Simulation summary

NaTl-type LiCd in Fd-3m by RPBE (remark: doubtful: it includes the strain energy of another functional's geometry) -> formation energy -0.3 eV/atom
Cs4BiVCl12 in R-3m by PBE -> formation energy -1.5 eV/atom
GeHfO4 in Cmmm by PBEsol -> formation energy -2.6 eV/atom
MgIn2TiS6 in R3 by PBEsol -> formation energy -0.9 eV/atom
Lu2FeGa3 in P63/mmc by PBE -> formation energy -0.5 eV/atom
In4Ga3BN8 in Pm by rev-vdW-DF2 (remark: doubtful: it includes the strain energy of another functional's geometry) -> formation energy -0.1 eV/atom
Sr2RuSnO6 in P4/mcc by PBEsol -> formation energy -2.1 eV/atom
ordered AuCuIn0.5Al0.5 in P-6m2 by PET-OMat-S (machine-learned potential) -> formation energy -0.1 eV/atom
B2 TiRu by PBE -> formation energy -0.8 eV/atom; vs measured: formation enthalpy = -154 kJ/mol (by calorimetry)
ordered Mg0.5Zn0.5HfO3 in Pmc21 by r2SCAN (remark: doubtful: it includes the strain energy of another functional's geometry) -> formation energy -3.2 eV/atom
Ta3Hf5Si8 in Pmm2 by PBEsol (remark: doubtful: it includes the strain energy of another functional's geometry) -> formation energy -0.4 eV/atom
ScIrPd in Imma by PBEsol (remark: doubtful: it includes the strain energy of another functional's geometry) -> formation energy -0.6 eV/atom
CuTaO3 in R-3c by SevenNet-l3i5+D3(BJ) (machine-learned potential) -> formation energy -2.0 eV/atom
ordered CdS0.25Se0.75 in P4/mmm by PBEsol -> formation energy -0.5 eV/atom
K2TaCl6 in Fm-3m by PBE (remark: doubtful: it includes the strain energy of another functional's geometry) -> formation energy -1.6 eV/atom; vs measured: formation enthalpy = -1684 kJ/mol (powder, 298.15 K, National Bureau of Standards evaluation of thermochemical measurements)
Ca2FeTaO6 in I4/m by PBE (remark: not the ground state) -> formation energy -2.6 eV/atom
SnPbSi2O8 in Pm by LDA (remark: doubtful: it includes the strain energy of another functional's geometry) -> formation energy -2.2 eV/atom
ordered SnHf0.5Ti0.5O3 in P4/mmm by PBEsol -> formation energy -2.4 eV/atom
Ni3AuSn2 in P-3m1 by r2SCAN (remark: doubtful: it includes the strain energy of another functional's geometry) -> formation energy -0.1 eV/atom
TiW7 in P2/m by SevenNet-0 (machine-learned potential) -> formation energy -0.1 eV/atom
ScPb2NbO6 in Amm2 by TPSS -> formation energy -2.3 eV/atom
AuTlCl4 in C2/m by RPBE (remark: doubtful: it includes the strain energy of another functional's geometry) -> formation energy -0.4 eV/atom
HfZrRu3N5 in Imm2 by revPBE (remark: doubtful: it includes the strain energy of another functional's geometry) -> formation energy -0.2 eV/atom
PtNi3Sn2Si2 in Pm by r2SCAN (remark: doubtful: it includes the strain energy of another functional's geometry) -> formation energy -0.4 eV/atom
ZrW4N5 in I4/m by PBEsol -> formation energy -0.5 eV/atom
Ba3Al2Si2 in Immm by PET-MAD-S 1.6 (machine-learned potential) -> formation energy -0.5 eV/atom
NaBiS2 in P-6m2 by PBEsol -> formation energy -0.4 eV/atom
KLaTi2O6 in Amm2 by MACE-MPA-0+D3(BJ) (machine-learned potential) (remark: doubtful) -> formation energy -3.3 eV/atom
InB4P5 in R3m by LDA -> formation energy -0.2 eV/atom
Zr3SnO8 in Immm by MACE-MPA-0 (machine-learned potential) -> formation energy -3.0 eV/atom
ordered InP0.5As0.5 in Cm by r2SCAN -> formation energy -0.4 eV/atom
IrCu in P-6m2 by PBE -> formation energy 0.1 eV/atom